Simulation summary

* zinc-blende HfC (F-43m), +3% uniaxial strain along [001], other dimensions held: GLLB-SC calculated band gap 1.2 eV
* V2Se3Te, sheet, +2.4% biaxial strain in its plane: r2SCAN net magnetic moment 0.3 μB per atom
* Li2Ge2O5 (Ccc2): PBE formation energy -1.8 eV per atom
* zincblende mercury selenide, biaxial ε∥ = +1.2%, (111) plane: LDA (remark: without LO-TO splitting) highest zone-center phonon frequency 134 cm⁻¹ [measured: unstrained HgSe (F-43m): highest zone-centre phonon 132 cm⁻¹ (far-infrared reflectivity)]
* CaFe2S4 (I41/amd): revPBE (remark: doubtful: the average over energy may be far from the value at the Fermi level itself, and can even change the other way) density of states within about 0.4 eV of the Fermi level 0.692 states/eV per atom
* Hf4CN3 (Pm-3m): r2SCAN formation energy -1.8 eV per atom
* ordered Sn0.125Ge0.125Si0.75 (P-42m), under uniaxial strain of +0.75% in the [110] direction: GFN1-xTB (tight binding) energy relative to the unstrained cell 0.407 meV/atom, uniaxial stress, positive in tension 0.762 GPa
* GaAlB2N4 (Cm): PBEsol bulk modulus 260 GPa